{"compound": "lithium aluminum diselenide", "space_group": "Pna2₁, orthorhombic", "method": "HSEsol", "theoretical direct gap Eg,dir [eV]": 4.056, "measured": "band gap = 3.6 eV (powder, optical band gap)"}
{"compound": "PtBiSe", "space_group": "P213", "system": "(001) surface, 6.4 Å film", "method": "GGA-PBEsol", "theoretical direct gap Eg,dir [eV]": 0.392}